First-principles data

| Formula | Symmetry | Case | Method | Remark | Calculated band gap [eV] | experiment |
|---|---|---|---|---|---|---|
| SnSiGe2 | R-3m | +2.25% biaxial strain in the (0001) plane, other dimensions held | DFT-PBE | - | 0.00 | - |
| SnHfO4 | Cmmm, no. 65 | - | DFT (LDA) | - | 2.22 | - |
| TlBiS2 | R-3m | -3.6% uniaxial strain along [11-20] | DFT (LDA) | - | 0.00 | unstrained TlBiS2 (R-3m): band gap 0.4 eV |
| Ti3CN2 | P21/m, no. 11 | -3% biaxial strain in the (001) plane, other dimensions held | DFT-PBE | - | 0.00 | - |
| La2ZnP2Te | P-6m2, no. 187 | +0.75% biaxial strain in the (0001) plane | DFT-PBEsol | - | 1.16 | - |
| SnCsCl3 | Pm-3m, no. 221 | on the lattice of CsSnBr3 | DFT-PBE | - | 1.60 | unstrained SnCsCl3 (cubic perovskite, Pm-3m): band gap 2.83 eV (powder, 300 K, UV-visible diffuse reflectance) |
| cubic TiBaO3 | Pm-3m, no. 221 | +1% uniaxial strain along [110] | GLLB-SC | - | 3.72 | unstrained TiBaO3 (Pm-3m): band gap 3.41 eV (thermal gap from high-temperature equilibrium conductivity (above 600 C), conductivity minimum vs PO2) |
| WNbTe3S | - | ultrathin sheet | HSE03 | - | 0.00 | - |
| Bi2O2Se | I4/mmm, no. 139 | -1.5% uniaxial strain along [001] | r2SCAN+D4 | - | 0.70 | - |
| simple cubic Si | - | at 5 GPa | DFT-PBE | - | 0.00 | Si (diamond, Fd-3m) at ambient pressure: band gap 1.11 eV (298 K) |
| CoRu7 | Amm2, no. 38 | - | DFT (LDA) | - | 0.00 | - |
| Fe3Cr | P4/mmm, no. 123 | - | DFT-PBE | doubtful | 0.00 | - |
| CoFeTe2 | - | ultrathin sheet, +2.25% biaxial strain in its plane | DFT-PBEsol | doubtful | 0.00 | - |
| Al3GaB2N6 | P3m1, no. 156 | at 4 GPa | DFT-PBEsol | - | 3.63 | - |
| soda niter (NaNO3) | - | - | HSE06@PBE | - | 5.36 | - |
| ZrO2 | P42/nmc, no. 137 | -1.2% uniaxial strain along [001] | GW (G0W0@PBE) | - | 5.38 | unstrained ZrO2 (tetragonal, P42/nmc): band gap 5.8 eV |
| 14H-SiC | - | +1.5% biaxial strain in the (10-10) plane, other dimensions held | GFN1-xTB (tight binding) | - | 2.09 | unstrained SiC (phase not stated): band gap 3.1 eV (polytype with 50% hexagonality) |
| MgZn6O7 | Imm2 | - | r2SCAN+D4 | - | 1.33 | - |
| Nb2LiNaO6 | R3, no. 146 | at 1.5 GPa | PBE0@PBE | - | 5.79 | - |
| BiPbO2Cl | Cmcm, no. 63 | -3% biaxial strain in the (100) plane | HSE06@PBE | - | 2.77 | BiPbO2Cl (Cmcm): optical gap 2.45 eV (at an unstated temperature, by diffuse reflectance, on a powder) |
| Pb3Ti2SnO9 | P4mm | -0.75% biaxial strain in the (001) plane | DFT-HSE06 | - | 2.89 | - |
| lonsdaleite Ge | - | +3.6% biaxial strain in the (0001) plane | GFN1-xTB (tight binding) | - | 0.00 | - |
| CdIr3N | Pm-3m, no. 221 | - | HSEsol | - | 0.00 | - |
| beta-GaS | P63/mmc | - | DFT (LDA) | - | 1.40 | band gap 2.5 eV |